First-principles data

Within PBEsol, at 300 K with vibrations, Mo$_{6}$Be$_{2}$C$_{7}$ (R3m, #160) is found to have a volume at 300 K with vibrations by PBEsol of 9.47 Å³ per atom.
YCl3 (P63/m) was studied in DFT-r2SCAN, where its net magnetic moment equals 0.0 μB per atom.
Within r²SCAN, from the Fermi surface, cubic strontium molybdate(IV) (Pm$\bar{3}$m, #221) is found to have a mean plasma frequency of 3.32 eV.
Within DFT-r2SCAN, Cs$_{6}$HgSe$_{4}$ (P6$_{3}$mc, #186) is found to have an electronic permittivity of 4.10.
Na$_{3}$H$_{3}$Se$_{2}$S (P2$_{1}$/m, #11) was studied in r²SCAN+rVV10, where its formation energy equals -0.7 eV per atom.
Ca$_{3}$NiGa$_{3}$Ge$_{2}$ (P$\bar{6}$2m, #189) was studied in PBE, from the Fermi surface, where its mean plasma frequency equals 3.31 eV.
Within r²SCAN+rVV10, zircon-type scandium arsenate is found to have a volume of 11 Å³ per atom.
SrGa2Se4 (I422) was studied in DFT-r2SCAN, where its formation energy equals -1.2 eV per atom.
Li10AuN3 (P-6m2) was studied in r²SCAN+rVV10, where its mean electron effective mass equals 0.20 electron masses.
Within a calculation of effective masses (r²SCAN on HSE06's structure, without spin-orbit coupling), K$_{4}$BeP$_{2}$ (R$\bar{3}$m, #166) is found to have a hole mass in the lightest direction of 3.51 mₑ, a hole mass in the heaviest direction of 23.71 mₑ, a holes' distance to the next band at their edge of 0.49 eV, an electrons' least distance to the next band, among the states near their edge of 1.73 eV and a holes' least distance to the next band, among the states near their edge of 0.00 eV.
orthorhombic calcium chloride (Pnnm, #58) (temperature: 300) was studied in Boltzmann equation in r²SCAN+rVV10, where its mean lattice thermal conductivity at 300 K by the Boltzmann equation in r2SCAN equals 2.55 W/(m K). Experiment gives it a thermal conductivity of 0.04 W/(cm K), or 4 W/(m K).
Within r²SCAN+rVV10, CsZnCl$_{3}$ (Amm2, #38) is found to have a volume of 28 Å³ per atom.
ordered Mg$_{0.5}$Zn$_{0.5}$As$_{2}$ (F222, #22) was studied in r²SCAN+rVV10, where its formation energy equals -0.3 eV per atom.
Within r²SCAN+rVV10, Th$_{2}$VN$_{3}$ (Immm, #71) is found to have a largest atomic moment of 1.23 μB, a magnetisation of 0.00 T, a size of the spin polarisation at Fermi level of 0.0 % and a lead of parallel spins over the best other order of -85 meV per magnetic atom.
Within DFT-r2SCAN, Mo$_{2}$Os (Cmcm, #63) is found to have a volume of 15 Å³ per atom.
Within DFT-r2SCAN, LiCo2Ge (Fm-3m) is found to have a volume of 11 Å³ per atom. Measurements on it find a volume of 11.41 Å³/atom (diffraction).